Q: What does derived from a search for surface states (r2SCAN) give for BaGa2Te4 (space group I422)?
A: The bulk bandgap retention at the surface with a semilocal functional is 100 %.

Task: estimate the r2SCAN result for TiVN2 (space group R-3m).
Answer: ρ 5.68 g/cm3, ΔE vs. competing phases 27 meV per atom, cohesive energy 6.36 eV per atom and DOS at E_F 0.12 per eV per atom

Task: estimate the r2SCAN result for ordered Cd2Ta0.5Nb1.5O7 (space group R-3m).
Answer: shear modulus G 88 GPa and modulus of elasticity in tension 225 GPa

Q: What does r2SCAN give for Nb5WOs2 (space group R-3m)?
A: The B_0 is 249 GPa.

Q: What does r2SCAN+U+rVV10 give for V2O5 (vanadium pentoxide) (space group P4_2/m)?
A: The formation energy per atom is -2.21 eV per atom.
In experiments on V2O5 (Pmmn), the formation enthalpy is -1550 kJ/mol (298 K, Kubaschewski thermochemical tables).

Task: estimate the r2SCAN+rVV10 result for a BaAuInS3(112) slab (space group Cmcm) (remark: perhaps lowered by a distortion).
Answer: E_surf 0.46 J m⁻²

Task: estimate the PBEsol result for Ti13C12Bi (space group P3m1).
Answer: ρ 5.83 g/cm3, ΔE vs. competing phases 28 meV per atom and DOS at E_F 0.16 per eV per atom

Q: What does r2SCAN give for the (131) surface of TiWB3 (space group Cmcm)?
A: The E_surf is 2.72 J m⁻².

Q: What does rev-vdW-DF2 give for Hf2TeI2 (space group R3m)?
A: The cell volume per atom is 27.3 A^3/atom.

Q: What does r2SCAN give for VAl4 (space group Cm)?
A: The ρ is 3.41 g/cm3, the ΔE vs. competing phases is 95 meV per atom, the cohesive energy is 3.98 eV per atom and the DOS at E_F is 0.39 per eV per atom.

Task: estimate the r2SCAN+U result for CuFeO3 (space group Pnma).
Answer: theoretical energy gap 0.56 eV

Task: estimate the RPBE result for AgAu2 (space group Immm).
Answer: DFT-RPBE adsorption energy E_ads of O 2.56 eV, DFT-RPBE adsorption energy E_ads of S -0.06 eV and RPBE adsorption energy difference E_ads(O) − E_ads(S) 2.62 eV

Task: estimate the r2SCAN+rVV10 result for Ba2CaB2N4 (space group R-3m).
Answer: magnetization M 0.00 μB per atom

Q: What does r2SCAN+rVV10 give for ordered CdGe0.25Si0.75Sb0.25As1.75 (space group P1)?
A: The formation energy per atom is -0.14 eV per atom.

Task: estimate the r2SCAN+U result for C2/c clinoferrosilite (ferrous metasilicate).
Answer: ρ 3.93 g/cm3 and ΔE vs. competing phases 3 meV per atom
As measured, FeSiO3 (orthoferrosilite (enstatite type), Pbca) has a density of 3.998 g/cm³ (298 K, X-ray diffraction).

Q: What does r2SCAN give for Ti7CuAl4 (space group Pm)?
A: The cell volume per atom is 16.1 A^3/atom.